Computed values

Heusler Ni2CuSn by DFT (LDA) → volume 12.4 Å³ per atom [experimental value: volume = 13.05 Å³/atom (diffraction)]
tetragonal Br5 Cs2 I1 Mo1 (space group I4mm), -0.75% isotropic strain within the (001) plane by MACE-MPA-0 (machine-learned potential) → energy relative to the unstrained cell 0.224 meV/atom, mean in-plane stress, positive in tension -0.128 GPa
orthorhombic Al6 Cu1 Ni1 Ru2 (space group Amm2) by SCAN+rVV10 → density of states within about 0.2 eV of the Fermi level 0.445 states/eV per atom
orthorhombic Pd2 Sn1 (space group Cmc21) by MACE-MPA-0 (machine-learned potential) → volume 17.8 Å³ per atom
V4WRu (space group P4/mmm) by MACE-MPA-0 (machine-learned potential) → lowest optical phonon at the zone centre (negative if imaginary) 95.09 cm⁻¹
SrAg2Te2 (space group C2/c) by HISS (remark: without LO-TO splitting) → top optical phonon 169 cm⁻¹
tetragonal Co4 Mn1 Pd4 (space group I4/mmm), cell parameters taken from MnCo4Ni4 by DFT (r2SCAN) → net moment 1.33 μB per atom
YRu2Hg3 (space group P6/mmm), on the lattice of YRu2Zn3 by PBEsol+DMFT → largest lasting moment of a d shell in the paramagnet 0.249 μB, largest instantaneous moment of a d shell 1.433 μB, mass enhancement of the quasiparticles 1.233
trigonal Al5 As3 In1 P3 (space group P3m1), at 1.5 GPa by hybrid DFT (HSE06) → lattice constant a 3.961 Å, lattice constant c 19.47 Å, density 3.561 g/cm³, mean distance to the nearest neighbour 2.397 Å, shortest distance from P to its first shell of neighbours 2.357 Å, longest distance from P to its first shell of neighbours 2.402 Å
rhombohedral Ba2BiTaO6, at 9 GPa by DFT (PBEsol) → volume 14.6 Å³ per atom
tetragonal As1 Na1 O4 Zn1 (space group I-4) by DFT (LDA) → mean electron mass 0.42 electron masses
orthorhombic Ba2 O5 Tl2 (space group Ima2) by MACE-MPA-0 (machine-learned potential) → bulk modulus 72 GPa